* TiNi₂Cu intermetallic (Pmmn, No. 59), r²SCAN geometry, a < c < b setting: HSE06 + Boltzmann transport with a constant mean free path (remark: the same calculation in r2SCAN missed its lab check; so anisotropic that a polycrystal's value can lie far from the mean) ordinary Hall coefficient R0 at 295 K in a weak field parallel to a (negative for electron-like carriers) 2.09 ×10⁻¹⁰ m³/C, low-field ordinary Hall constant at 295 K for a field applied along the b direction (positive if hole-like) -0.444 ×10⁻¹⁰ m³/C, initial slope dρ_H/dB of the ordinary Hall resistivity at 295 K for B ∥ c (negative if electron-like) 1.05 ×10⁻¹⁰ m³/C, direction-averaged ordinary low-field Hall coefficient RH at 295 K (negative for electrons) 0.899 ×10⁻¹⁰ m³/C
* diamond cubic Si (Fd3̄m, No. 227), Cl substitutional, q = +1, defect density 1×10²⁰ cm⁻³, without phonon-carrier scattering: r2SCAN + T-matrix and Boltzmann transport (remark: this method missed its lab check on dopants that give free carriers; rough, as its electronic state depends on the k-points; rough, as an atom is too loosely held to be harmonic; its structure depends on the supercell's size) mean phonon-defect scattering rate at 1 THz (force-constant perturbation only) 0.83 ns⁻¹, mean phonon-defect scattering rate at 1.5 THz (force-constant perturbation only) 6.9 ns⁻¹, mean phonon-defect scattering rate at 2 THz (force-constant perturbation only) 190 ns⁻¹, mean phonon-defect scattering rate at 3 THz (force-constant perturbation only) 150 ns⁻¹, mean phonon-defect scattering rate at 4 THz (force-constant perturbation only) 170 ns⁻¹, mean phonon-defect scattering rate at 6 THz (force-constant perturbation only) 120 ns⁻¹
* beta-Sr₂GeN₂, lattice parameters a < b < c: r2SCAN meta-GGA unit-cell edge length a 5.424 Å, b-axis lattice constant 11.366 Å, cell parameter along the c axis 12.200 Å [experiment: a = 5.441, b = 11.377, c = 12.229 Å (single crystal, 173 K, single-crystal X-ray diffraction, on the paper's own axes)]
* initially bare GaAs(110), after adsorbing 5.9 Cl per nm², 1.35 nm² cell: HSE06//r2SCAN+rVV10 (remark: a rebuilt layer, which a real surface needn't reach; r2SCAN+rVV10 missed its lab check on level shifts) slab VBM vs. vacuum -6.80 eV, vacuum-aligned CBM energy of the slab -5.17 eV
* NH₂/NH-terminated β-Si₃N₄(0001) (6.0 NH₂ nm⁻², 6.0 NH nm⁻²), band of the N-H stretch of hydrogen-bonded NH bonded to two Si (one mode per cell) at the reacting site after the step N-H* + SiMe3(NMe2) → N-SiMe2(NMe2)* + CH4, computational cell 1.5 nm² in area: DFT (PBEsol) (remark: not checked against measurements; the product may have lower forms) out-of-plane IR intensity per cell 66 km/mol
* gas-phase reaction ReBr4 → ReBr3 + Br: PBE0-D3(BJ) (remark: a ground state's spin is unsure) length of the Re-Br bond to the dissociating ligand before dissociation 2.370 Å, summed Wiberg-Mayer bond order to the departing ligand 0.99, relaxed bond stiffness (inverse compliance) of the bond being cleaved 228 N/m, Bader fragment charge of the leaving ligand before dissociation -0.36 e, electronic dissociation energy to unrelaxed fragments 315 kJ/mol
* thermal ALD of MoSi2 on Si-terminated hexagonal MoSi2(10-11) from MoO2Cl2, then SiCl4, then H2, doses: 10 Pa for 2 s then 100 Pa for 10 s then 100 Pa for 10 s, with 5 s purges: a mean-field microkinetic model on rev-vdW-DF2 (worse than guessing on published processes) (remark: this model missed its lab check; some by-products' volatility is assumed; saturation is unsure, as dense layers rebuild the surface; no growth of MoSi2, with solid SiO2 favoured; that may be false, as this functional puts deposition too far uphill) net growth per cycle (GPC) of Mo at 200 °C 0.00 atoms/nm², net growth per cycle (GPC) of Si at 200 °C 0.00 atoms/nm², net growth per cycle (GPC) of Mo at 300 °C 0.00 atoms/nm², net growth per cycle (GPC) of Si at 300 °C 0.00 atoms/nm², net growth per cycle (GPC) of Mo at 400 °C 0.00 atoms/nm², net growth per cycle (GPC) of Si at 400 °C 0.00 atoms/nm²
* Ru (Fm3̄m, No. 225), Os substituting for Ru at an intrinsic stacking fault (ISF) on (111): r2SCAN (VASP) Bader charge on Os at the site closest to the fault plane 0.0 e, minimum Os–Ru separation for the site nearest the fault plane 2.616 Å, off-site shift Δr(Os) at the site closest to the fault 0.00 Å, Q_Bader(Os), far from the fault -0.1 e, d_min(Os–Ru) far from the fault 2.676 Å, distance of the Os atom from its ideal site in the bulk-like region far from the fault 0.00 Å
* single gas-phase pair of neutral Cu and Br atoms, energies in the center-of-mass system, collision at zero impact parameter, lowest state found: scalar-relativistic MP2 (remark: not checked against measurements) minimum approach distance at an energy of 1 eV 1.624 Å, minimum approach distance at an energy of 3 eV 1.560 Å, minimum approach distance at an energy of 10 eV 1.425 Å, minimum approach distance at an energy of 30 eV 1.237 Å, minimum approach distance at an energy of 100 eV 0.999 Å
* In-Ga-Zn oxide (amorphous, 3:1:2 metal atomic ratio), O atom (bonded to 4 In; to 4 In and 1 Zn without the defect; 3.76 Å from the defect) at an O vacancy (charge +2; the missing O was bonded to 3 In and 1 Ga; nearest metals Ga at 2.2 Å, In at 2.3 Å, In at 2.4 Å, In at 2.5 Å and Zn at 3.2 Å): r2SCAN meta-GGA (remark: not checked against measurements; a learned potential made the glass; without the cell's charged background, about 0.2 eV higher per unit of positive charge; with the core hole its sign may differ) O 1s binding energy shift without final-state effects, relative to the O average in the defect-free film 0.13 eV, initial-state O 1s core-level shift (CLS) from the same atom's binding energy in the pristine structure 0.47 eV
* SiGe (F4̄3m, No. 216), recoil event initiated on the silicon sublattice, one 11.9 eV recoil event along [-1 1 0.2] in a 144-atom cell at 0 K, 4-fold coordinated by Ge, launched 43° from the vector to a bonded neighbour, initial line of flight passing 0.5 Å from the Si atom 3.9 Å ahead: r2SCAN meta-GGA (remark: not checked against measurements) stored defect energy after relaxation 7.02 eV
* amorphous InGaZnO4, Ga atom (bonded to 6 O; 3.92 Å from the defect) at interstitial H (charge +1; as a hydroxyl; nearest metals Ga at 2.3 Å, In at 2.6 Å, Ga at 2.6 Å, Zn at 2.7 Å and Ga at 2.9 Å): LAK on r2SCAN geometries (remark: such values missed their lab check; a learned potential made the glass) ⁷¹Ga quadrupolar coupling constant C_Q -6.9 MHz
* tetragonal KNbO₃(001) film (space group P4mm) between two short-circuited LaO-terminated LaNiO₃(001) electrodes, single-domain NbO₂-terminated slab, 17 cation layers thick, cubic perovskite LaNiO₃ constrained to the slab's in-plane lattice, abrupt contacts: RPBE on r2SCAN+rVV10 geometries (remark: the same calculation in HSE06 missed its lab check; sensitive to the k-mesh; carriers spilled into the film in r2SCAN+rVV10, so barriers and fields reflect a pinned band edge, not the interface; rough, as the potential in the film isn't linear) Φn (P pointing away from the interface) -0.35 eV, Φn (P pointing toward the interface) -0.39 eV, hole injection barrier at the electrode from which the polarization points away 1.98 eV, Schottky barrier for holes ΦBp (P toward the contact) 2.02 eV
* fourth transition state in the aqueous cleavage of the Si-N bond of SiF3-NHSiH3 (a cluster model of silicon nitride) by acetic acid, 3 further explicit waters, etchant at 1 mol/L, associative path; at this point: Si-O forms: B3LYP-D4/C-PCM r(Si–N_leaving) 1.927 Å, imaginary frequency (absolute value) 73 cm⁻¹, d(Si–O) of the forming bond 2.454 Å, angle between the incoming and leaving groups at the reaction center 82 °
* wurtzite Al0.75Sc0.25N with Y on 8.33% of the cation sites, (0001) film at -2% biaxial strain, one quasi-random Al32Sc12Y4N48 cell, uniform polarization reversal through the layered hexagonal structure: r2SCAN meta-GGA (remark: not checked against measurements) energy barrier for polarization reversal 425.6 meV per formula unit, energy difference between the reversed and initial states at fixed dopant positions 14.4 meV per formula unit
* reaction Ru(C6H6)(chd)(g) + 1/2 Si2H6(g) → RuSi(s) + 2 C6H6(g) + 5/2 H2(g), chd: 1,3-cyclohexadiene: ωB97M(2) with measured sublimation enthalpies and rev-vdW-DF2's formation energy of the solid (remark: the same calculation in ωB97M-V missed its lab check) reaction enthalpy at 298 K -1.96 eV
* ligand-exchange equilibrium [Fe(H₂O)₆]³⁺ + C₃H₆NO₃⁻ ⇄ [Fe(C₃H₆NO₃)(H₂O)₄]²⁺ + 2 H₂O in aqueous medium, ligand, in any protonation state: L-serinate: PBE0-D3(BJ)/SMD//B3LYP-D4 with no outer waters (remark: the same calculation in ωB97M-V/SMD missed its lab check; the method's mean absolute error on like measurements is 8.8 log units) decadic logarithm of the complexation constant at 25 °C 26.6
* Na atom inserted into amorphous ZrO₂, q = +1, EF = Eg/2 above the VBM, average of the lowest-energy sites of all cells: HSE06 on r2SCAN geometries (remark: not checked against measurements; a learned potential made the glass) solution energy relative to an isolated Na atom -3.35 eV
* 9R Li (R3̄m, No. 166), after r2SCAN structural relaxation: PBEsol + Boltzmann transport with a constant mean free path (remark: not checked against measurements) Δρ⊥/ρ0 (orbital, averaged over three axes, Bλ = 100 T·nm) 0.92 %, Δρ⊥/ρ0 (orbital, averaged over three axes, Bλ = 1000 T·nm) 14 %, orbital magnetoresistance with field parallel to current (average of three axes, B times mean free path = 100 T nm) 0.059 %, orbital magnetoresistance with field parallel to current (average of three axes, B times mean free path = 1000 T nm) 1.3 %
* RuAl (CsCl prototype), Σ5 (210)[001] symmetric tilt GB, S on Ru site, most stable site, solute coverage of 1 atom per 1.19 nm²: r2SCAN meta-GGA shortest S-Ru distance from the solute 2.29 Å, shortest S-Al distance from the solute 2.53 Å, QTAIM charge of the S solute -0.75 e, S solute Voronoi volume 14.0 Å3
* +2 charge state of a peroxide created by self-trapping of holes in a-In-Zn-O (In-to-Zn ratio of 1 to 1), within a few Å of a VBM O site, initial bond lengths: O–Zn 1.90 and 1.92 Å, O–In 2.13 Å: r2SCAN meta-GGA (remark: a learned potential made the glass; not checked against measurements, and a related check on crystals missed; one site in one model; includes a lasting rearrangement of the glass; the holes would rather be in the valence band) (2+/0) level's depth below the conduction band minimum 1.07 eV, (2+/0) level relative to the valence band maximum -0.20 eV
* a shorted capacitor of polar (Pca21) ZrO2 (001) between N-ended VN(111) electrodes, 8 cation planes thick, rock-salt VN strained to fit the film, abrupt single-domain model, polarization counted from cubic fluorite, at the interface that the polarization points toward: r2SCAN+rVV10 (remark: not checked against measurements; the electrode is strained by up to 5.0%; an electrode reconstructed; the film reconstructed here) interface distance d from the film's terminal cations to the electrode's first atomic layer 1.95 Å, rumpling of the electrode's first atomic plane 1.20 Å, electrode Bader charge (half nearest the interface) -2.82 e/nm², average net Bader charge of the outermost O in the film -1.24 e, furthest extent of the film's oxygen beyond its last cation layer towards the electrode 1.26 Å
* the gas-phase ion-pair formation e⁻ + Si3H8 → Si2H5⁺ + SiH3⁻ + e⁻: CCSD(T)//ωB97X-D3(BJ) (remark: not checked against measurements) thermochemical threshold at 0 K 9.45 eV
* lanthanum boride LaB₆ (Pm3̄m, No. 221), after r2SCAN structural relaxation: HSE06 hybrid DFT average carrier speed at the Fermi level 12.6 ×10⁵ m/s
* layer of Ir adatoms on the Ir(211) surface, slab area 1.09 × 10⁻¹⁴ cm² per cell: r2SCAN+rVV10//rev-vdW-DF2 (remark: not checked against measurements) mean formation energy per adsorbate at 0.9 per nm², against Ir(s) 0.51 eV, mean formation energy per adsorbate at 5.5 per nm², against Ir(s) 0.03 eV, mean formation energy per adsorbate at 11.0 per nm², against Ir(s) 0.04 eV, mean formation energy per adsorbate at 16.4 per nm², against Ir(s) 0.03 eV, mean formation energy per adsorbate at 18.3 per nm², against Ir(s) 0.27 eV
* NbSi2 (P6222), free-standing 0.65 nm diameter [0001] nanowire, 15 atoms per repeat, as Nb5Si10, 300 K, current along the wire: r2SCAN meta-GGA (remark: not checked against measurements; partly reconstructed from the ideal cut) ballistic conductance 2.48 G₀, specific ballistic conductance Gb/A 0.576 ×10¹⁵ S/m², ballistic conductance per unit area relative to bulk 1.70, conductivity ratio σ/σ_bulk assuming equal, constant relaxation times 1.39
* amorphous In-Ga oxide (In:Ga = 3:1), In atom (bonded to 5 O; to 6 O without the defect; 2.69 Å from the defect) at an O vacancy holding two H (charge +2; as one H on metal and a hydroxyl; the missing O was bonded to 2 In and 2 Ga; nearest metals Ga at 2.0 Å, In at 2.2 Å, Ga at 2.2 Å, In at 2.7 Å and Ga at 3.4 Å): r2SCAN meta-GGA (remark: not checked against measurements; a learned potential made the glass; without the cell's charged background, about 0.2 eV higher per unit of positive charge; with the core hole its sign may differ) In 1s binding energy shift without final-state effects, relative to the In average in the defect-free film 0.13 eV, initial-state In 1s core-level shift (CLS) from the same atom's binding energy in the pristine structure 0.09 eV
* SiO₂(101) (α-cristobalite, single SiOH: 4.9 nm⁻²), O atom (in C3H9O3Si; bonded to O and Si; accepting an H bond from O) of the adsorbed product of the step O-SiMe3* + O3 → O-SiMe2(OOOMe)* (earlier: SiMe3(NMe2) binds at O-H and loses NMe2 as HNMe2), adsorbate coverage of 0.61 per nm²: PBEsol ΔSCF on r2SCAN+rVV10 geometries (remark: not checked against measurements; the product may have lower forms; less sure, as electrons probably drifted into a level that the hole pulls down) O 1s BE shift (reference: O attached to O in O₃ vapor) -2.81 eV
* PbF(H₂O)₃+ + F- = PbF₂(H₂O) + 2 H₂O (aqueous): PBE0-D3(BJ)/SMD//B3LYP-D4 with 12 explicit outer waters (remark: the same calculation in ωB97M-V/SMD missed its lab check; the method's mean absolute error on like measurements is 2.2 log units) decadic logarithm of the complexation constant at 25 °C 0.5
* CuAl₂ intermetallic (I4/mcm, No. 140), nitrogen trapped by the aluminum vacancy, 4 Al in the N coordination shell, counting Al vacancy formation relative to pure Al, N supplied by NH₃ with loss of H₂: RPBE on rescaled r2SCAN geometries (remark: not checked against measurements) solution energy E_sol excluding zero-point energy 1.10 eV, solution energy including r2SCAN zero-point energy 0.70 eV
* the reaction Mo((CH3)3CN)2(HN(CH3)2)(N(CH3)2)N* → Mo((CH3)3CN)2(N(CH3)2)N* + HN(CH3)2* on Mo/N-terminated β-Mo2N(001): optB88-vdW//rev-vdW-DF2 (remark: this method puts whole depositions too far uphill; the program warned about an electronic state) reaction energy with each species adsorbed separately -1.47 eV
* Pca2₁ Hf₀.₅Zr₀.₅O₂ with 6.25% Ti on the cation sites, coherent with the (111) plane of the polar phase at +2% biaxial strain, in its own most stable orientation, one SQS supercell (Hf₁₅Zr₁₅Ti₂O₆₄): r2SCAN+rVV10 (remark: not checked against measurements) total energy difference with respect to the Pca2_1 ferroelectric film 0.0 meV per formula unit